formula	space group	system	functional	remark	result	experimental value
B20 RuGe	-	(001) face, film thickness 7.3 Å	rSCAN	-	work function 4.73 eV	-
ZrSiC2	R3m, rhombohedral	(11-20) face, film thickness 9.9 Å	HSE06@PBE	-	computed minimum vertical band gap 1.628 eV	-
Pt3PdGeSi3	Pm, monoclinic	Si-site Al (Al_Si) (next to 2 Ge, 1 Pd and 5 Pt), x_Al = 16.7%	DFT (PBEsol)	-	lattice parameter along the a axis 5.583 angstrom; length of lattice vector b 3.605 angstrom; lattice constant c 6.050 angstrom; average distance from the impurity site to the 8 nearest atoms 2.651 angstrom; change in average atomic volume 0.292 %	-
MgCdTe2	R3m	neutral Te vacancy (next to 1 Cd and 3 Mg), 28-atom cell, from the pure elements	DFT (PBEsol)	-	energy of formation 2.99 eV	-
scheelite-type SrMoO4	-	(001) face, film thickness 12.2 Å	DFT (PBE)	-	avg. NN distance r_NN 1.916 angstrom; film thickness t from the outermost nuclear positions 11.02 angstrom; shortest nearest-neighbor distance 1.764 angstrom	-
RuCu2Al6	Cmmm	Pb substituting for Al (next to 2 Cu and 2 Ru), 4.17% Pb	DFT (PBEsol)	-	lattice parameter along the a axis 5.808 angstrom; length of lattice vector b 17.50 angstrom; lattice constant c 5.823 angstrom; average distance from the impurity site to the 4 nearest atoms 2.634 angstrom; change in average atomic volume 1.768 %	-
CaHF	F-43m, cubic	Ca-site La (La_Ca), on 1 of 8 sublattice sites	DFT (PBEsol)	-	lattice parameter along the a axis 5.452 angstrom; average distance from the impurity site to the 8 nearest atoms 2.413 angstrom; change in average atomic volume 3.046 %	-
ordered Hf0.5Zr0.5N	P4/mmm, tetragonal	(110) face, film thickness 4.6 Å	DFT (PBE)	-	N(E) within ~0.2 eV of E_F 0.511 states/eV per atom	-
ordered HgAl0.5In1.5Se4	C2, monoclinic	-	PET-OMAD-S (machine-learned potential)	-	transverse sound velocity v_t of the polycrystalline aggregate 1.631 km s⁻¹; elastic Debye temperature θ_D 179.4 K	-
ordered CuAl0.5Ga0.5O2	P-3m1, trigonal	neutral Cu vacancy (V_Cu), simulation box of 32 atoms	DFT (PBE)	doubtful	total magnetic moment per cell 0.486 μ_B; largest atomic spin magnetic moment 0.110 μ_B	-
orthorhombic GeSe	-	free-standing 2D crystal, thickness of 2 layers	DFT-LDA	-	ionization energy 4.79 eV	GeSe (orthorhombic (GeS-type, Pnma)): ionisation energy = 5.47 eV (photoemission)
PbGe	F-43m, cubic	-	SCAN	-	N(E) within ~0.4 eV of E_F 0.169 states/eV per atom	-
ordered ZnS0.5Se0.5	P3m1, trigonal	-	RPBE	doubtful: it includes the strain energy of another functional's geometry	ΔH_f -0.71 eV/atom	-
NiCuAl	Imm2, orthorhombic	-	PET-OMat-S (machine-learned potential)	without LO-TO splitting	ω_max(Γ) 302 cm⁻¹	-
Pb2NiWO6	Fm-3m, cubic	-	r2SCAN meta-GGA	-	ΔH_f -1.72 eV/atom	-
Sc3Zn2InO8	Cm, monoclinic	neutral Zn vacancy (V_Zn) (site 1 of 2), simulation box of 28 atoms	r2SCAN meta-GGA	-	total magnetic moment per cell 2 μ_B; largest atomic spin magnetic moment 0.550 μ_B	-
GeSi2C2Sn	P3m1	-	PET-OMat-S (machine-learned potential)	-	isotropic shear modulus μ (Hill approximation) 59.76 GPa; VRH Young's modulus 151.6 GPa; single-crystal elastic constant C11 183.1 GPa; single-crystal elastic constant C12 63.12 GPa; single-crystal elastic constant C13 60.74 GPa; single-crystal elastic constant C33 256.3 GPa	-
Al4PSb2As	Cm	-	DFT (PBE)	-	bulk elastic modulus 60 GPa	-
CuCrS2	R3m	(11-20) surface, 5.2 Å film	r2SCAN meta-GGA	-	work function 5.20 eV	-
CuPt-ordered GaAlAs2	R3m	(11-20) surface, 10.1 Å film	revPBE+D3(BJ)	doubtful: it includes the strain energy of another functional's geometry	specific surface energy 1.03 J/m^2	-
ordered In0.25Ga0.75Se0.75S0.25	P3m1, trigonal	neutral antisite S on the In sublattice (S_In), simulation box of 32 atoms	PBE+D3(BJ)	-	average outward movement of the atoms coordinating the defect site 0.040 angstrom; maximum change in position of a host atom 0.754 angstrom	-
hexagonal CdTe	-	-	HSE06@PBE	-	computed VBM–CBM gap 1.29 eV	CdTe (wurtzite, P63mc): band gap = 1.53 eV (nanostructure, micro-photoluminescence)
D022 VAl3	I4/mmm	(100) surface, 3.8 Å film	DFT (PBE)	-	N(E) within ~0.2 eV of E_F 0.769 states/eV per atom; spin polarisation in the vicinity of the Fermi level -3.53 %; largest atomic spin magnetic moment 1.360 μ_B	-
In2AlNSb2	I-4m2, tetragonal	-	DFT-LDA	-	N(E) within ~0.2 eV of E_F 0.318 states/eV per atom	-